[r2SCANh] ordered Cd0.8Zn0.2S0.2Te0.8 (#8): calculated minimum direct band gap = 1.583 eV
[HSE06] Rh7Zn (#225): Poisson's ratio (Voigt–Reuss–Hill average) = 0.276, polycrystalline longitudinal sound velocity = 6.122 km/s, transverse acoustic velocity v_T in polycrystalline form = 3.406 km/s, Θ_D (elastic) = 474.5 K
[GGA-PBEsol] HfTaGe (I4/mmm) (remark: without LO-TO splitting): highest-frequency Γ mode without LO–TO splitting = 239 1/cm
[HSE06] CuCoSnSe4 (#74), +1% isotropic strain within the (001) plane: longest Se bond length in the first coordination shell = 2.673 Å, relative change in the (001) interplanar spacing = -0.944 %
[MS0] Sc2TiIn (#123): cell volume per atom = 21.8 Å3/atom
[PBEsol+SOC] TaMoCo5Ni (#123): net magnetization = 0.13 Bohr magnetons per atom
[HSE06+D3] Swarts reagent (SbF3) (#173), external pressure of 4 GPa: calculated VBM–CBM gap = 5.57 eV [measured: SbF3 (Ama2) at ambient pressure: optical gap = 4.3 eV (UV-vis-NIR absorption edge)]
[PET-MAD-S 1.6 (machine-learned potential)] Hf3Zr3CoBi2 (#189), -0.5% isotropic strain within the (0001) plane: cell volume per atom = 21.6 Å3/atom